{"compound": "cubic perovskite BaMoO3", "system": "+2% (110) biaxial strain", "method": "DFT-r2SCAN", "density of states within about 0.2 eV of the Fermi level [states/eV per atom]": 0.396, "energy relative to the unstrained cell [meV/atom]": 9.406, "mean in-plane stress, positive in tension [GPa]": 6.004}
{"compound": "CdZnS2", "space_group": "P3m1, No. 156", "method": "Stillinger-Weber (force field)", "elastic constant C44 [GPa]": 31.84, "Poisson's ratio (Hill average)": 0.292, "longitudinal speed of sound in a polycrystal [km/s]": 5.360, "transverse speed of sound in a polycrystal [km/s]": 2.906, "elastic Debye temperature [K]": 343.8}
{"compound": "GaBNP", "space_group": "P3m1, No. 156", "method": "GW (G₀W₀@PBE)", "calculated smallest direct gap [eV]": 1.413}
{"compound": "PbSi11", "space_group": "P3m1, No. 156", "method": "DFT-PBE", "volume [Å³/atom]": 21.8}
{"compound": "FeB", "space_group": "Pnma, No. 62", "method": "PET-OMat-S (machine-learned potential)", "volume [Å³/atom]": 8.0, "experiment": "volume 8.23 Å³/atom (300 K, diffraction)"}
{"compound": "TiV2NbO8", "space_group": "Cmm2, No. 35", "system": "[001] axis strained uniaxially by -2%", "method": "DFT-PBE", "magnetic moment [μB/atom]": 0.25}
{"compound": "ScSbSeTe2", "system": "free-standing 2D crystal, +4% equibiaxial in-plane strain", "method": "SevenNet-0 (machine-learned potential)", "lowest optical phonon at the zone centre (negative if imaginary) [cm⁻¹]": 32.92}
{"compound": "TaNbN2", "space_group": "P-6m2, No. 187", "method": "PET-OMat-S (machine-learned potential)", "elastic constant C44 [GPa]": 194.0, "Poisson's ratio (Hill average)": 0.231, "longitudinal speed of sound in a polycrystal [km/s]": 7.396, "transverse speed of sound in a polycrystal [km/s]": 4.376, "elastic Debye temperature [K]": 648.4}
{"compound": "body-centered cubic Nb", "method": "rSCAN", "bulk modulus [GPa]": 177, "experiment": "bulk modulus 173.03 GPa (low-temperature limit)"}
{"compound": "W2TeO9", "space_group": "Cmmm, No. 65", "system": "[100] axis strained uniaxially by -2.4%", "method": "DFT-PBE", "remark": "doubtful", "hole mass (harmonic mean over directions) [m_e]": 1.730}
{"compound": "10H-SiC", "space_group": "P3m1, No. 156", "method": "revPBE", "calculated band gap [eV]": 2.01, "experiment": "SiC (α (hexagonal), P63mc): band gap 2.9 eV"}
{"compound": "Ga2TeSe", "space_group": "P6_3mc, No. 186", "method": "rev-vdW-DF2", "elastic constant C13 [GPa]": 10.22, "elastic constant C33 [GPa]": 33.72, "elastic constant C44 [GPa]": 8.31, "Poisson's ratio (Hill average)": 0.250}
{"compound": "NaCsNbSe2", "space_group": "P3m1, No. 156", "method": "DFT-r2SCAN", "remark": "doubtful: it includes the strain energy of another functional's geometry", "formation energy [eV/atom]": -0.73}
{"compound": "SnO", "system": "sheet", "method": "DFT (LDA)", "ionization potential [eV]": 5.70}
{"compound": "TiPt3Al2", "space_group": "P-3m1, No. 164", "method": "EAM (force field)", "volume [Å³/atom]": 16.0}
{"compound": "Cd2PI", "system": "sheet, on the lattice of Cd2AsI", "method": "DFT-PBE", "electron effective mass [m_e]": 0.08}
{"compound": "Ba3Si6N4O9", "space_group": "P3", "system": "+1.5% biaxial strain in the (0001) plane", "method": "DFT-PBEsol", "lattice constant a [Å]": 7.385, "lattice constant c [Å]": 6.688, "density [g/cm³]": 4.104, "mean distance to the nearest neighbour [Å]": 1.799, "shortest distance from Ba to its first shell of neighbours [Å]": 2.678, "longest distance from Ba to its first shell of neighbours [Å]": 3.122}
{"compound": "cubic K2PtBr6", "space_group": "Fm-3m", "method": "DFT-PBE", "electron effective mass [m_e]": 0.49}
{"compound": "Au3InSb", "space_group": "P2/m, No. 10", "method": "DFT-PBEsol", "density of states within about 0.2 eV of the Fermi level [states/eV per atom]": 0.350}
{"compound": "PtPd3Ge2Si2", "space_group": "Pm", "method": "DFT-PBEsol", "density of states within about 0.2 eV of the Fermi level [states/eV per atom]": 0.253}
{"compound": "PbTiO2S", "space_group": "Pmm2, No. 25", "method": "DFT-PBE", "calculated smallest direct gap [eV]": 1.052}
{"compound": "Al2ZrO5", "space_group": "Cmcm, No. 63", "method": "DFT-PBE", "calculated smallest direct gap [eV]": 5.024}
{"compound": "Ag2CuSn", "space_group": "P3m1, No. 156", "system": "at a pressure of 8 GPa", "method": "DFT (LDA)", "volume [Å³/atom]": 15.9}
{"compound": "WMo", "space_group": "Cmmm", "system": "+1.5% uniaxial strain along [001], other dimensions held", "method": "DFT-PBE", "calculated band gap [eV]": 0.00}
{"compound": "Mo2S3Te", "space_group": "P3m1, No. 156", "system": "-1.5% (0001) biaxial strain", "method": "HSE06@PBE", "calculated band gap [eV]": 1.07}
{"compound": "ZrFeH2", "space_group": "Cmmm, No. 65", "method": "DFT-PBE", "remark": "doubtful", "volume [Å³/atom]": 9.3}
{"compound": "Ta2Nb4C3", "space_group": "Cm, No. 8", "method": "DFT-PBE", "remark": "doubtful: it includes the strain energy of another functional's geometry", "formation energy [eV/atom]": -0.57}
{"compound": "SnWO5", "space_group": "I4mm, No. 107", "method": "DFT-PBEsol", "remark": "doubtful", "electron effective mass [m_e]": 1.08}
{"compound": "Au2PbGeSe4", "space_group": "I-4, No. 82", "method": "PET-MAD-S 1.6 (machine-learned potential)", "formation energy [eV/atom]": -0.13}
{"compound": "Pd6Si2Ge", "space_group": "P-62c, No. 190", "method": "SevenNet-0 (machine-learned potential)", "bulk modulus [GPa]": 162}
{"compound": "SiSn", "space_group": "P63mc", "system": "+2% uniaxial strain along [1-100], other dimensions held", "method": "DFT-PBEsol", "mean distance to the nearest neighbour [Å]": 2.608, "shortest distance from Sn to its first shell of neighbours [Å]": 2.608, "longest distance from Sn to its first shell of neighbours [Å]": 2.619}
{"compound": "Ba2SnGeTe4", "system": "free-standing 2D crystal", "method": "vdW-DF-cx", "remark": "doubtful", "electron affinity [eV]": 2.88}